Simulation summary

| compound | space group | system | method | remark | result | lab value |
|---|---|---|---|---|---|---|
| InAl3As3P | P3m1, no. 156 | - | DFT (PBEsol) | without LO-TO splitting | highest zone-center phonon frequency 419 cm⁻¹ | - |
| xenon(II) fluoride | I4/mmm, no. 139 | at a pressure of 4 GPa | r2SCAN+D3(BJ) | - | volume 17.7 Å³ per atom | - |
| MgSiPAs | I212121, no. 24 | - | HSE06 hybrid DFT | - | theoretical smallest direct gap 1.890 eV | - |
| Te2P2Se | C2/m, no. 12 | - | r2SCAN+D3(BJ) | - | lattice constant a 6.599 Å; lattice constant b 3.806 Å; lattice constant c 9.899 Å; density 5.428 g/cm³; mean distance to the nearest neighbour 2.695 Å; mean distance from P to its 6 nearest neighbours 2.702 Å | - |
| α-sodium aluminum dioxide | - | - | CAM-B3LYP | - | theoretical band gap 10.26 eV | - |
| TaPdS2 | P-6m2 | - | DFT (PBEsol) | - | density 8.504 g/cm³; mean distance to the nearest neighbour 2.313 Å; lattice constant a 3.203 Å; lattice constant c 7.724 Å; mean distance from the Ta site to its 6 nearest neighbours 2.440 Å | - |
| Ga2STe2 | Imm2 | - | DFT (PBEsol) | without LO-TO splitting | highest zone-center phonon frequency 359 cm⁻¹ | - |
| TaAl2 | Pmmn, no. 59 | - | optPBE-vdW | - | volume 17.3 Å³ per atom | - |
| HgAsP | P3m1, no. 156 | - | DFT (PBEsol) | - | lowest optical phonon at the zone centre (negative if imaginary) 11.03 cm⁻¹ | - |
| FeAsS | P21/c | at 4.5 GPa | TPSSh | - | theoretical smallest direct gap 1.556 eV | FeAsS (P21/c) at ambient pressure: band gap = 0.78 eV |
| CuHf2As3 | P-4m2 | - | HSE06 hybrid DFT | without LO-TO splitting | highest zone-center phonon frequency 224 cm⁻¹ | - |
| MgY2SiO6 | I4/m, no. 87 | - | DFT (PBEsol) | without LO-TO splitting | highest zone-center phonon frequency 799 cm⁻¹ | - |
| Ti4Cr | I4/m | +3% biaxial strain in the (001) plane | CHGNet 0.3.0 (machine-learned potential) | without LO-TO splitting | highest zone-center phonon frequency 185 cm⁻¹ | - |
| HfSnS2Te2 | P-3m1, no. 164 | - | r2SCAN+rVV10 | without LO-TO splitting | highest zone-center phonon frequency 320 cm⁻¹ | - |
| Ag2GeS3 | Cmc21, no. 36 | - | SevenNet-0 (machine-learned potential) | - | lowest optical phonon at the zone centre (negative if imaginary) 29.74 cm⁻¹ | - |
| ScIn2N3 | P-3m1 | -0.5% biaxial strain in the (0001) plane | r2SCAN meta-GGA | - | strain normal to the (0001) plane 0.261 % | - |
| Pb3CGe2 | I-4m2 | - | HSE12s | - | lowest optical phonon at the zone centre (negative if imaginary) 31.87 cm⁻¹ | - |
| fluorite CdF2 | Fm-3m | - | r2SCAN meta-GGA | - | bulk modulus 114 GPa | bulk modulus = 106 GPa |
| Ra2YMoO6 | Fm-3m, no. 225 | - | PET-MAD-S 1.6 (machine-learned potential) | - | shear modulus (Hill average) 62.63 GPa; Young's modulus (Hill average) 159.7 GPa; elastic constant C11 226.1 GPa; elastic constant C12 64.53 GPa; elastic constant C44 52.78 GPa; Poisson's ratio (Hill average) 0.275 | - |
| silver indium ditelluride | I-42d, no. 122 | at a pressure of 0.5 GPa | PET-MAD-S 1.6 (machine-learned potential) | - | lowest optical phonon at the zone centre (negative if imaginary) 23.82 cm⁻¹ | - |
| ordered Sn0.5Ge0.5 | C2/m, no. 12 | - | DFT (PBEsol) | without LO-TO splitting | highest zone-center phonon frequency 258 cm⁻¹ | - |
| A15 Mo3Ge | - | - | MS1 | - | density of states within about 0.4 eV of the Fermi level 0.475 states/eV per atom | - |
| VGaO3 | R-3, no. 148 | - | DFT (PBEsol) | - | lowest optical phonon at the zone centre (negative if imaginary) 72.00 cm⁻¹ | - |
| TiMo3Si2C6 | P3m1, no. 156 | +1.5% [0001] uniaxial strain | r2SCAN meta-GGA | - | theoretical band gap 0.00 eV | - |
| rock-salt scandium monosulphide | Fm-3m, no. 225 | +1.2% [110] uniaxial strain | DFT (PBEsol) | - | density of states within about 0.2 eV of the Fermi level 0.510 states/eV per atom; mean Fermi velocity 7.446 10⁵ m/s; energy relative to the unstrained cell 0.920 meV/atom; uniaxial stress, positive in tension 1.446 GPa | - |
| NaAlTe2 | C2, no. 5 | - | mTASK | - | mean electron effective mass 1.09 electron masses | - |
| TaAl | P4/nmm, no. 129 | - | OFR2 | - | density of states within about 0.2 eV of the Fermi level 0.613 states/eV per atom; mean Fermi velocity 4.823 10⁵ m/s | - |
| cadmium polonide | F-43m, no. 216 | - | r2SCANh | - | theoretical smallest direct gap 0.391 eV | - |
| SrPt3Ga2 | P6/mmm, no. 191 | - | rSCAN | - | volume 18.4 Å³ per atom | - |
| yuanjiangite (AuSn) | - | -0.5% [0001] uniaxial strain | HSE06 hybrid DFT | - | theoretical band gap 0.00 eV | unstrained AuSn (B8_1, P63/mmc): band gap = 0 eV (a metal, no gap) |
| galena (lead monosulfide) | Fm-3m, no. 225 | +2% (111) biaxial strain | r2SCAN meta-GGA | without LO-TO splitting | highest zone-center phonon frequency 48 cm⁻¹ | unstrained PbS (Fm-3m): highest zone-centre phonon = 65 cm⁻¹ (at 300 K) |
| Ga5P3Se3 | Pmm2, no. 25 | - | rSCAN | - | formation energy -0.60 eV per atom | - |